Computed values

crystal; space group; case; theory; remark; result; measured
KHgSb; P63/mmc; -; DFT (PBEsol); -; "unit-cell parameter a 4.802 Å; density ρ 5.968 g cm⁻³; average nearest-neighbor distance 3.097 Å"; a = 4.78, c = 10.22 Å (powder diffraction)
InGa3Se3S; P3m1, No. 156; -; r²SCAN+D4; -; electron effective mass m* 0.15 mₑ; -
PtCu5; P4/mmm; -; MACE-MPA-0 (machine-learned potential); doubtful: it relaxed to a cell whose proportions differ from the given one's by over 8%; formation energy -0.1 eV/atom; -
TaNbP2; Pc, No. 7; -1.5% (001) biaxial strain; SevenNet-l3i5 (machine-learned potential); -; atomic volume 16 Å3/atom; -
1T-NbTe2; P-3m1; -; optB88-vdW; without LO-TO splitting; highest optical phonon frequency at Γ 245 1/cm; NbTe2 (monoclinic distorted 1T, C2/m): highest zone-centre phonon 254.1 cm⁻¹ (Raman spectroscopy)
InGaAs2; P3m1, No. 156; -; MACE-MPA-0 (machine-learned potential); without LO-TO splitting; highest optical phonon frequency at Γ 234 1/cm; -
Hf2Zr5CN6; Cm; -1.2% biaxial strain in the (001) plane; PET-OMat-S (machine-learned potential); -; atomic volume 12 Å3/atom; -
rock-salt potassium bromide; -; -; DFT (r2SCAN); -; computed electronic band gap 5.1 eV; band gap 7.5 eV (rock-salt, approximate)